Calculated properties

Al2Se3 [Cc] by HSE => calculated Eg 3.06 eV; vs observed: band gap 3.1 eV (α, monoclinic)
Tl2MoO4 [C2] by G0W0 from r2SCAN (with r2SCAN's spin-orbit coupling added) => calculated direct QP gap (G₀W₀+SOC) 4.78 eV, calculated minimum direct gap minus fundamental gap from G0W0 with spin-orbit coupling 0.19 eV
ordered Mg0.75Zn0.25Te [P-43m] by HSE => calculated direct gap Eg^dir 2.82 eV
Mg3N2 [R-3c], non-spin-polarized by r²SCAN => ΔEf -0.87 eV/atom; vs observed: Mg3N2 (Ia-3): formation enthalpy -461.2 kJ/mol (298 K)
Li4Fe3CrO8 [P-4m2] by r2SCAN+U => volume 8.8 A^3/atom
perovskite YTiO3 [Pnma] by HSE => calculated direct gap Eg^dir 2.16 eV; vs observed: band gap 1.0 eV (perovskite, Mott insulator)
NaSr5GeSe5 [Pm] by HSE => calculated Eg 2.05 eV
Cs2NaTaTe4 [I-42m] by r2SCAN+rVV10 => bulk modulus B0 15 GPa
(10-11)-oriented Ga7Al9SiAs15 surface [R3m] by r²SCAN (remark: on the Ga2Al2SiAs3 side of (10−11), N next to Al, H to Si) => activation barrier Ea for NH3(ads) dissociation calculated with the r2SCAN functional 0.95 eV, transition-state (TS) energy for NH3 splitting at the r2SCAN level -0.61 eV, E_ads(dissociated NH3, adjacent fragments, r2SCAN) -1.25 eV
Hf5Sn2B8 [P-6m2] by r²SCAN => volume 12.6 A^3/atom
Ca12Al14O33 [I-4] by HSE => calculated Eg 3.17 eV; vs observed: Ca12Al14O33 (C12A7, I-43d): band gap 7.0 eV
Ni3Co2O6 [C2/m] by r2SCAN+U => largest atomic magnetic moment 1.64 μB, volume magnetization μ0M 0.00 T, E(lowest non-FM order) − E(FM) -38 meV per magnetic atom
PbTi2O5 [Pnma], non-spin-polarized by r2SCANh => ΔEf -2.84 eV/atom
AcPd4Au [Cmmm] by r²SCAN => volume 19.5 A^3/atom
(001)-oriented Cu2Au5In surface [I4/mmm] by r²SCAN => specific surface energy 0.84 J/m^2
loellingite FeAs2 by r²SCAN => ΔEf -0.14 eV/atom; vs observed: formation enthalpy -0.2971 eV/atom (powder, high-temperature calorimetry by Stolyarova)